First-principles data

When quaternary Heusler MnCoNiSn (F-43m) is calculated with r2SCAN meta-GGA, the energy of formation is -0.21 eV per atom.
We ran r2SCAN meta-GGA on Pt3Fe3Ti2 (Pmmm) and found that its energy of formation is -0.59 eV per atom.
We ran r2SCAN meta-GGA on SnGa4O7 (Pmn2_1) and found that its energy of formation is -1.88 eV per atom.
When Pt3Fe13 (Amm2) is calculated with r2SCAN meta-GGA, the energy of formation is -0.14 eV per atom.
When Pb6S5 (C2/m) is calculated with r²SCAN+rVV10, the energy of formation is -0.51 eV per atom.
When GaZr3O (Cmcm) is calculated with r2SCAN meta-GGA, the energy of formation is -1.50 eV per atom.
When Fe2Co3Ga (P-3m1) is calculated with r2SCAN meta-GGA, the energy of formation is -0.25 eV per atom.
We ran r2SCAN meta-GGA on Y2TiWO8 (I-4) and found that its energy of formation is -3.32 eV per atom.
We ran r²SCAN+rVV10 on WC-type ZrSe and found that its energy of formation is -1.59 eV per atom.
When SrFe12O19 (P63/mmc) is calculated with r²SCAN+U, the energy of formation is -1.80 eV per atom.
We ran r2SCAN meta-GGA on AlMg2 (P6_3/mmc) and found that its energy of formation is 0.06 eV per atom.
When VBO4 (I-4) is calculated with r²SCAN+rVV10, the energy of formation is -2.50 eV per atom.
When Sn3CuHf5 (P6_3/mcm) is calculated with GGA-PBEsol, the energy of formation is -0.44 eV per atom.
We ran r2SCAN meta-GGA on Heusler AlTiFe2 and found that its energy of formation is -0.26 eV per atom.
We ran r2SCAN meta-GGA on Bi5Fe2O12 (C2/m) and found that its energy of formation is -1.27 eV per atom.
When elpasolite Rb2NaYF6 (Fm-3m) is calculated with r2SCAN meta-GGA, the energy of formation is -3.58 eV per atom.
When Al2BaTe2Se2 (Cccm) is calculated with r2SCAN meta-GGA, the energy of formation is -1.28 eV per atom.
When Nb5Se4 (I4/m) is calculated with r2SCAN meta-GGA, the energy of formation is -0.80 eV per atom.
We ran r2SCAN meta-GGA on GaAuHf (P-6m2) and found that its energy of formation is -0.57 eV per atom.
When beta-copper pyrovanadate (C2/c) is calculated with r2SCAN meta-GGA, the energy of formation is -1.89 eV per atom.
When Zn2Na4Rb2O5 (P4_2/mnm) (without spin polarization) is calculated with r²SCAN+rVV10, the energy of formation is -1.48 eV per atom.
We ran r2SCAN meta-GGA on Sn3CuNb5 (P6_3/mcm) and found that its energy of formation is -0.17 eV per atom.
As measured, Ca2ZnN2 (I4/mmm) has a formation enthalpy of -379 kJ/mol (298 K, calorimetry). We ran r2SCAN meta-GGA on Ca2ZnN2 (I4/mmm) and found that its energy of formation is -0.87 eV per atom.
When Ge3Te4 (R-3m) is calculated with r²SCAN+rVV10, the energy of formation is -0.03 eV per atom.
Experiment gives CuInSe2 (I-42d) a formation enthalpy of -200 kJ/mol. We ran r²SCAN+rVV10 on alpha-copper indium diselenide and found that its energy of formation is -0.54 eV per atom.
When antifluorite potassium telluride is calculated with r²SCAN+rVV10, the energy of formation is -1.21 eV per atom.
When Pt2LaCa2 (P2_1/m) is calculated with r2SCAN meta-GGA, the energy of formation is -0.97 eV per atom.
Experiment gives AgTlTe (Pnma) a formation enthalpy of -64 kJ/mol, or -0.22 eV per atom (at 298 K, by electromotive force measurements). We ran HSE06 hybrid DFT on AgTlTe (Pnma) and found that its energy of formation is -0.29 eV per atom.
We ran HSE06 hybrid DFT on Sr3AlAs3 (Cmce) and found that its energy of formation is -1.19 eV per atom.
We ran r²SCAN+rVV10 on GaCu2BS4 (I-42m) and found that its energy of formation is -0.55 eV per atom.
We ran r2SCAN meta-GGA on CuPd2Ti2 (Cmcm) and found that its energy of formation is -0.45 eV per atom.
We ran r²SCAN+rVV10 on NaGaS2O8 (C2/m) and found that its energy of formation is -1.79 eV per atom.